Calculated properties

Task: estimate the rMS-RPBEl result for TaNi4Al5 (space group P4/mmm) (+0.5% biaxial strain in the (001) plane).
Answer: mean atomic volume 12.9 Å³ per atom

Q: What does PET-OMat-S (machine-learned potential) give for WSi2C3 (space group Cmc21)?
A: The mean atomic volume is 11.3 Å³ per atom.

Task: estimate the HSE06+D3 result for tetragonal bismuth oxide bromide (space group P4/nmm) (-3% biaxial strain in the (001) plane).
Answer: mean atomic volume 21.0 Å³ per atom
Experimentally, unstrained BiOBr (P4/nmm) has a volume of 20.64 Å³/atom (diffraction).

Q: What does PBEsol give for Hg2SeTe (space group Pmmn)?
A: The mean atomic volume is 25.0 Å³ per atom.

Q: What does WC give for Pb2ZrSnO6 (space group Pmm2)?
A: The mean atomic volume is 14.3 Å³ per atom.

Q: What does rev-vdW-DF2 give for NbSeS (space group P-3m1) (P-3m1 order with 38% unlike pairs)?
A: The mean atomic volume is 20.2 Å³ per atom.

Q: What does PBEsol give for Hg2CdSn2S5 (space group R3m)?
A: The mean atomic volume is 21.5 Å³ per atom.

Q: What does PBEsol give for CdHg3MgSe5 (space group Imm2)?
A: The mean atomic volume is 28.3 Å³ per atom.

Task: estimate the PET-OMat-S (machine-learned potential) result for Ni2AuSn4 (space group R-3m).
Answer: mean atomic volume 20.3 Å³ per atom

Q: What does r²SCAN give for YScTl2S4 (space group P2/m)?
A: The mean atomic volume is 24.8 Å³ per atom.

Q: What does EAM (force field) give for Pt2Al (space group Pnma) (+2.4% biaxial strain in the (010) plane) (remark: doubtful: it relaxed to a cell whose proportions differ from the given one's by over 8%)?
A: The mean atomic volume is 15.3 Å³ per atom.

Task: estimate the r²SCAN result for Ta11Cr (space group Cmmm) (-0.8% biaxial strain in the (100) plane).
Answer: mean atomic volume 17.5 Å³ per atom

Q: What does LDA give for LiMgPdSn-type CrFeCoGe (-1.6% biaxial strain in the (001) plane)?
A: The mean atomic volume is 10.8 Å³ per atom.

Task: estimate the MACE-MPA-0 (machine-learned potential) result for TiMnCo4 (space group F-43m).
Answer: mean atomic volume 12.3 Å³ per atom

Task: estimate the PBEsol result for ZrNbSi (space group P-62m).
Answer: mean atomic volume 17.6 Å³ per atom

Q: What does r²SCAN give for Sr2Zn3Ga4Si (space group P-4m2)?
A: The mean atomic volume is 20.1 Å³ per atom.

Q: What does PBEsol give for ErZrCo2 (space group Fm-3m) (-1.5% biaxial strain in the (110) plane)?
A: The mean atomic volume is 15.9 Å³ per atom.

Task: estimate the MACE-MPA-0 (machine-learned potential) result for Pb3HgSTe3 (space group R3m).
Answer: mean atomic volume 31.9 Å³ per atom

Task: estimate the PBEsol result for GaCoF6 (space group R-3) (at 2.5 GPa).
Answer: mean atomic volume 11.2 Å³ per atom

Task: estimate the rMS-RPBEl result for Pb2RuTaO6 (space group P4/mmm).
Answer: mean atomic volume 13.2 Å³ per atom

Task: estimate the TPSS result for MnFePdNi (space group Pmmm) (at 3 GPa).
Answer: mean atomic volume 12.3 Å³ per atom

Task: estimate the PBEsol result for α-gallium(III) oxide (-2.4% biaxial strain in the (10-10) plane).
Answer: mean atomic volume 9.5 Å³ per atom
As measured, unstrained Ga2O3 (C2/m) has a volume of 10.44 Å³/atom (273 K, diffraction).

Task: estimate the MACE-MPA-0 (machine-learned potential) result for cubic inverse perovskite Sr3SiO.
Answer: mean atomic volume 25.7 Å³ per atom
Experiment gives Sr3SiO (Pnma) a volume of 25.54 Å³/atom (diffraction).

Task: estimate the r²SCAN result for BaSrScBiO6 (space group R3).
Answer: mean atomic volume 14.4 Å³ per atom

Q: What does PET-OMat-S+D3(BJ) (machine-learned potential) give for C8H28F6N2O4V2 (space group P-1)?
A: The mean atomic volume is 8.7 Å³ per atom.

Task: estimate the WC result for CoPt3 (space group P4/mmm).
Answer: mean atomic volume 14.1 Å³ per atom
In the lab, CoPt3 (Pm-3m) shows a volume of 14.06 Å³/atom (diffraction).

Q: What does rVV10 give for C20H8Cl4N2 (space group P2_1/c)?
A: The mean atomic volume is 11.6 Å³ per atom.
Measurements on it find a volume of 11.88 Å³/atom (150 K, diffraction).

Task: estimate the rigid-ion Morse (force field) result for Ba3ScAlO6 (space group I4mm).
Answer: mean atomic volume 15.9 Å³ per atom

Task: estimate the r²SCAN result for Cd2Zn2SSe3 (space group R3m).
Answer: mean atomic volume 24.9 Å³ per atom

Task: estimate the HSE06 result for Sn3PbTe4 (space group Pm-3m).
Answer: mean atomic volume 32.7 Å³ per atom

Q: What does r²SCAN+rVV10 give for Hf2MoSe6 (space group C2/m)?
A: The mean atomic volume is 24.6 Å³ per atom.

Q: What does PBEsol give for AgAlO2 (space group Pna21) (+1% uniaxial strain along [010])?
A: The mean atomic volume is 12.7 Å³ per atom.
Measurements on unstrained AgAlO2 (Pna21) find a volume of 12.73 Å³/atom (diffraction).